Relaxed structures from a DFT study of Be on Ge's site in GeTe (R3m)

They can include metastable forms and reference structures, such as a clean host or a free molecule. Learned potentials proposed many of the starting structures, and made any amorphous part.

A periodic cell (BeGe24Te25, charge -2), relaxed in r2SCAN+rVV10:
50
Lattice="0 0 -10.8076 10.4285 6.0209 -3.6025 0 -12.0418 -3.6025" pbc="T T T"
Ge 8.415 -4.833 -14.555
Ge 10.416 -1.212 -14.458
Te 8.392 4.845 -13.074
Te 0.039 -9.683 -12.967
Te 2.106 -6.038 -12.983
Te 4.158 -2.398 -12.989
Te 8.348 -2.411 -12.953
Te 6.262 -6.043 -12.915
Te 6.237 1.204 -12.911
Ge 4.233 0.054 -11.022
Ge 4.197 -7.224 -10.922
Ge 6.291 -3.676 -10.867
Ge 2.016 -3.563 -10.906
Ge 10.424 -3.615 -10.926
Ge 8.298 0.007 -10.886
Ge 6.235 3.595 -10.836
Be 0.011 0.002 -9.706
Te 0.003 -4.803 -9.391
Te 4.165 -4.809 -9.367
Te 6.256 -1.182 -9.384
Te 2.068 -1.15 -9.367
Te 4.174 2.406 -9.361
Te 2.077 -8.438 -9.306
Te 8.308 -4.832 -9.297
Te 8.332 2.423 -9.314
Ge 6.266 -6.016 -7.42
Ge 2.099 -6.056 -7.269
Ge 8.357 -2.499 -7.305
Ge 4.165 -2.423 -7.257
Ge 0.025 -2.342 -7.347
Ge 2.115 1.219 -7.262
Ge 6.274 1.217 -7.317
Ge 10.393 1.258 -7.26
Ge 8.346 4.816 -7.313
Te 0.008 -7.246 -5.782
Te 2.093 -3.613 -5.752
Te 6.276 -3.625 -5.788
Te 8.349 -0.011 -5.761
Te 4.162 -7.246 -5.703
Te 0 -0.001 -5.723
Te 4.164 -0.008 -5.707
Te 6.282 3.626 -5.732
Te 10.403 3.59 -5.698
Ge 2.167 -8.409 -3.818
Ge 8.357 2.411 -3.813
Ge 4.157 -4.868 -3.684
Ge 2.082 -1.212 -3.721
Ge 6.234 -1.186 -3.664
Ge 4.094 2.359 -3.633
Te 2.044 1.177 -2.123
